First-principles data

With r²SCAN, we obtain for the (-111) surface of PtSi3P2 in P1 (remark: may be polar) a specific surface energy of 1.4 J m⁻².
In the lab, Pd2Si (P-62m) shows a volume of 13.94 Å³/atom (diffraction). Calculations on Fe2P-type Pd2Si with r²SCAN yield a V/N of 14 Å³/atom.
Calculations on Ti3W2MoB4 in Amm2 with r²SCAN yield a ΔE_f of -0.7 eV/atom.
With r2SCAN+D4, we obtain for the (10-1) surface of monoclinic C14S4F8 in P2_1/c a specific surface energy of 0.1 J m⁻².
With r²SCAN, we obtain for the (110) surface of orthorhombic MnAlGe in Fdd2 a work function of 4.3 eV.
With HSE06, we obtain for rhombohedral Ba3Sb2O8 in R-3m a calculated bandgap of 4.7 eV.
Calculations on orthorhombic TiCuSi in Pnma with r2SCAN+DMFT at 600 K with a fixed double counting, paramagnetic yield a paramagnetic DMFT band gap of 0.0 eV, a m*/m_DFT from DMFT of 1.16, a linear specific-heat coefficient γ (DMFT, per f.u.) of 4.4 mJ/(mol K²), a largest unscreened (instantaneous) local moment along one axis within DMFT of 1.62 Bohr magnetons and a maximum single-axis long-lived local moment of the paramagnetic phase from DMFT of 0.16 Bohr magnetons.
Calculations on rock salt SrS with r2SCAN+rVV10 yield a zinc-blende relative energy ΔE_ZB of 375 meV atom⁻¹.
Calculations on fluorite-type ScH2 in Fm-3m with r²SCAN yield a magnetization M of 0.0 Bohr magnetons per atom.
With HSE06, we obtain for InSnTe in R-3m a calculated lowest direct bandgap of 0.33 eV.
As measured, ZrO2 (P21/c) has a density of 5.83 g/cm³ (monoclinic, theoretical (fully dense)) and a cohesive energy of 7.562 eV per atom (monoclinic, 0 K). Calculations on monoclinic ZrO2 in P2_1/c with r²SCAN yield a crystallographic density D_x of 5.78 g/cc, a formation energy with respect to competing phases of -364 meV atom⁻¹ and an E_coh per atom of 7.53 eV/atom.
Calculations on the (100) surface of orthorhombic CaRh in Cmcm with r²SCAN yield a specific surface energy of 0.7 J m⁻².
Calculations on orthorhombic SrCu3Ga2 in Cmcm with r²SCAN yield a ΔE_f of -0.3 eV/atom.
With r2SCAN+U, we obtain for orthorhombic Ca2VO4 in Pbam a V/N of 12 Å³/atom.
Calculations on Pd3S in Cmcm with r²SCAN yield a magnetization M of 0.0 Bohr magnetons per atom.
Calculations on orthorhombic BeB2C2 in Pmmn with AFQMC on cohesion (against r2SCAN) yield a change in cohesive energy on going from DFT to auxiliary-field QMC of -0.15 eV/atom.
When BaSm2Te4 (Pnma) is measured, the volume is 36.07 Å³/atom (diffraction). With r2SCAN+rVV10, we obtain for BaSm2Te4 in Pnma a V/N of 37 Å³/atom.
In experiments on LaMnSi (P4/nmm), the saturation moment per atom is 0.08 μB (PbFCl type). Calculations on tetragonal LaMnSi in P4/nmm with GGA-PBEsol yield a magnetization M of 0.6 Bohr magnetons per atom.
With GGA-PBEsol, we obtain for the (114) surface of Pd4InSi in Pnma a specific surface energy of 1.4 J m⁻².
Calculations on BaSrNBr in R3m with r²SCAN yield a V/N of 27 Å³/atom.
Calculations on tetragonal Zn2SnS4 in I-42m with HSE06 yield a calculated lowest direct bandgap of 2.89 eV, a crystallographic density D_x of 3.90 g/cc and a formation energy with respect to competing phases of 36 meV atom⁻¹.
With r2SCAN+U+rVV10, we obtain for orthorhombic Al2VO5 in Cmcm a ΔE_f of -3.0 eV/atom.
Calculations on orthorhombic TiGeSi in Cmcm with PBEsol+DMFT at 600 K with a fixed double counting yield a magnetic-ion share of the DMFT DOS at the gap edge where that share is smaller (0 if gapless or if a wide band sets the gap) of 0.00 %.
Calculations on rhombohedral Bi2SeS2 in R-3m with rev-vdW-DF2 yield a V/N of 27 Å³/atom.
With HSEsol, we obtain for tetragonal Ag2BeSnTe4 in I-42m a magnetization M of 0.0 Bohr magnetons per atom.
Calculations on rhombohedral Cu3Ti3S8 in R-3m with r²SCAN yield a V/N of 18 Å³/atom.
Calculations on tetragonal CsHg8 in I4/mmm with r²SCAN yield a crystallographic density D_x of 10.05 g/cc, a formation energy with respect to competing phases of 39 meV atom⁻¹, an E_coh per atom of 0.61 eV/atom and a total DOS at the Fermi energy of 0.29 per eV per atom.
With r²SCAN, we obtain for cubic Nb3Ga2C in P4_132 a magnetization M of 0.0 Bohr magnetons per atom.
With AMSET (on r2SCAN's bands), we obtain for monoclinic Zn2Sn2SbP3 in C2 an electron mobility (μ_e) of the cell's absorber of 3995.9 cm²/(V s) and a μ_h in the photovoltaic cell of 599.5 cm²/(V s).
Calculations on Ga4V2O9 in P-3c1 with r2SCAN+U yield a highest magnetic moment on any atom of 1.53 Bohr magnetons, a saturation magnetisation μ_0M_s of 0.00 T and an energy of the lowest non-ferromagnetic order relative to the ferromagnetic state of -2.8 meV per magnetic atom.
Calculations on the (130) surface of orthorhombic MnIrO4 in Cmmm with r²SCAN yield a specific surface energy of 1.5 J m⁻².
Calculations on rhombohedral Nd2(CN2)3 in R-3c with HSE06 (remark: 4f levels left out) yield a calculated bandgap of 4.9 eV.